DFT results

Q: What does r²SCAN give for BaRh2Zn3 (Cmcm, orthorhombic)?
A: The theoretical E_gap is 0.00 eV.

Task: estimate the r²SCAN result for Zr2Pd3Al (P6_3/mmc, hexagonal).
Answer: electric field gradient V_zz at Zr -4.42 ×10²¹ V/m², asymmetry parameter of the electric field gradient at Zr 0.00, Zr quadrupolar coupling constant C_Q (absolute value) 18.8 MHz, max. NQR freq. (Zr) 5.65 MHz, electric field gradient V_zz at Pd -4.21 ×10²¹ V/m² and asymmetry parameter of the electric field gradient at Pd 0.67

Task: estimate the r²SCAN + spin-orbit coupling result for Ni3Ir (Pnma, orthorhombic).
Answer: MAE density 4.81 MJ/m³, magnetocrystalline anisotropy (MCA) 0.47 meV per magnetic atom, magnetocrystalline anisotropy field μ₀H_A 18 T, magnetic hardness parameter 3.65, theoretical (BH)_max 90 kJ/m³ and spin magnetization μ₀M 0.67 T

Q: What does r²SCAN give for Cs3KAs2O5 (Cm, monoclinic)?
A: The ⟨V_Bader⟩(Cs) is 37.0 Å^3, the ⟨V_Bader⟩(K) is 21.8 Å^3, the ⟨V_Bader⟩(As) is 23.9 Å^3 and the ⟨V_Bader⟩(O) is 17.2 Å^3.

Q: What does r²SCAN+rVV10 give for KCdIrCl6 (P312, trigonal)?
A: The electric field gradient V_zz at Cl is 17.3 ×10²¹ V/m², the asymmetry parameter of the electric field gradient at Cl is 0.68, the Cl quadrupolar coupling constant C_Q (absolute value) is 34.2 MHz and the max. NQR freq. (Cl) is 18.4 MHz.

Q: What does r²SCAN give for LaMgAu2Zn (I-4m2, tetragonal)?
A: The C_abs/V of a small sphere in water (400–700 nm) is 26 μm²/μm³ and the C_abs/V of a small sphere in water (700–1350 nm) is 4.5 μm²/μm³.

Task: estimate the r²SCAN result for Ti2In (I4/mmm).
Answer: total magnetic moment per atom 0.00 μB per atom

Q: What does r²SCAN give for Am2O2Br (C2/m, monoclinic)?
A: The net spin moment with SOC is 12.70 μB per formula unit.

Task: estimate the r²SCAN result for HfTi3N2 (C2/m, monoclinic).
Answer: closest Ti–N contact distance 2.02 Å and closest Hf–N contact distance 2.18 Å

Task: estimate the r²SCAN+rVV10 result for ZnTlSb (Pnma).
Answer: number of electrons in occupied 3d states per Zn atom 10, centre of gravity of the occupied Zn 3d states with respect to the top of the valence band -7.36 eV, number of electrons in occupied 6s states per Tl atom 1.8, centre of gravity of the occupied Tl 6s states with respect to the top of the valence band -5.46 eV, number of electrons in occupied 6p states per Tl atom 1.4 and number of electrons in occupied 5s states per Sb atom 1.7

Q: What does r²SCAN+rVV10 give for Li2InGaTe4 (I-4, tetragonal)?
A: The theoretical E_gap is 2.08 eV.

Q: What does HSE give for C16H17NO2 (P-1)?
A: The theoretical E_gap is 3.83 eV.

Q: What does r²SCAN give for SrLaSn6 (R-3m, rhombohedral)?
A: The V/N is 28.5 Å³/atom.

Q: What does r²SCAN give for Sc6RuRh5 (Cmmm, orthorhombic)?
A: The real part of the dielectric function at 633 nm is -6.3 and the ε″(633 nm) is 11.

Q: What does r²SCAN give for LaIr2Zn2 (P4/mmm)?
A: The ρλ product along the least favorable axis is 21.9 ×10⁻¹⁶ Ω m².

Q: What does r²SCAN give for HfTiNb (C2/m, monoclinic)?
A: The C_abs/V of a small sphere in water (400–700 nm) is 15 μm²/μm³ and the C_abs/V of a small sphere in water (700–1350 nm) is 4.4 μm²/μm³.

Q: What does HSE give for NaAcCu2Sb2 (P-3m1, trigonal)?
A: The theoretical band gap with SOC is 0.00 eV.

Task: estimate the r²SCAN result for Hg2TeBr3 (P2_1/c, monoclinic).
Answer: r2SCAN-calculated gap in the absence of spin-orbit effects 2.14 eV
Measurements on it find a band gap of 2.03 eV (optical absorption edge).

Q: What does r²SCAN give for TiNb2Ga (P4/mmm, tetragonal)?
A: The reflectivity for light of wavelength 450 nm is 56 %, the reflectivity for light of wavelength 550 nm is 57 %, the reflectivity for light of wavelength 633 nm is 61 % and the reflectivity for light of wavelength 650 nm is 61 %.

Task: estimate the r²SCAN+rVV10 result for RbKZrBr6 (P-31c, trigonal).
Answer: K quadrupolar coupling constant C_Q (absolute value) 1.24 MHz, max. NQR freq. (K) 0.621 MHz, electric field gradient V_zz at Zr -0.10 ×10²¹ V/m², asymmetry parameter of the electric field gradient at Zr 0.00, Zr quadrupolar coupling constant C_Q (absolute value) 0.426 MHz and max. NQR freq. (Zr) 0.128 MHz

Task: estimate the r²SCAN result for MgCdO2 (Pmmn, orthorhombic).
Answer: ⟨V_Bader⟩(Mg) 4.8 Å^3, ⟨V_Bader⟩(Cd) 13.3 Å^3 and ⟨V_Bader⟩(O) 13.5 Å^3

Task: estimate the r²SCAN result for BaSeF6 (R-3m, rhombohedral).
Answer: bulk modulus divided by modulus of rigidity 2.31, longitudinal elastic wave velocity (v_l) 4.36 km s⁻¹, transverse wave speed c_T 2.28 km s⁻¹, v_m 2.55 km s⁻¹, Debye temperature 309 K and theoretical minimum κ_L 0.82 W/m-K

Task: estimate the r²SCAN result for BaY(PO4)2 (C2/m, monoclinic).
Answer: number of electrons in occupied 2p states per O atom 5.0 and centre of gravity of the occupied O 2p states with respect to the top of the valence band -2.56 eV

Q: What does r²SCAN give for Sc2PtAg (P4/mmm, tetragonal)?
A: The V/N is 18.8 Å³/atom.